DFT results

cubic BaFeO3 (Pm-3m), +2.4% biaxial strain in the (111) plane by DFT-HSE06 (remark: without LO-TO splitting) -> top zone-centre optical mode 433 cm-1
Sc2S (P-3m1) by WC -> DOS within ~0.2 eV of E_F 1.042 states/eV per atom, mean Fermi velocity ⟨v_F⟩ 2.151 10⁵ m/s
In2GaTe2Se (P-3m1) by DFT-r2SCAN -> formation enthalpy -0.38 eV/atom
Y2Zn2Al4SiGe (Amm2) by DFT-HSE06 -> cell volume per atom 18.4 A^3/atom
Mn3HgTe4 (R3m) by r2SCAN+rVV10 (remark: not the ground state; doubtful: it includes the strain energy of another functional's geometry) -> formation enthalpy -0.42 eV/atom
PtMn (Pm-3m) by HSE12 (remark: not the ground state) -> cell volume per atom 15.3 A^3/atom; vs experimental value: PtMn (P4/mmm): volume = 14.66 Å³/atom (diffraction)
gallium niobate (GaNbO4) (C2/m) by DFT-PBEsol (remark: without LO-TO splitting) -> top zone-centre optical mode 904 cm-1
FeB-type manganese monoboride, (100) plane strained biaxially by -1% by PET-OMat-S (machine-learned potential) -> E_strain 2.497 meV/atom, half-trace of the in-plane stress tensor (compression negative) -4.719 GPa
Rb2SnH6 (Fm-3m) by AM05 (remark: doubtful: it includes the strain energy of another functional's geometry) -> formation enthalpy -0.08 eV/atom
rock-salt zirconium nitride (Fm-3m), (111) plane strained biaxially by +3% by DFT-PBEsol -> bulk resistivity × MFP, basal plane 7.049 10⁻¹⁶ Ω m², out-of-plane (c-axis) ρλ product 6.864 10⁻¹⁶ Ω m², E_strain 27.21 meV/atom, half-trace of the in-plane stress tensor (compression negative) 12.59 GPa
CoNiGe4 (R-3m) by MACE-MPA-0 (machine-learned potential) (remark: without LO-TO splitting) -> top zone-centre optical mode 212 cm-1
Sc3TiN4 (Cmmm) by DFT-HSE06 -> bulk modulus K 240 GPa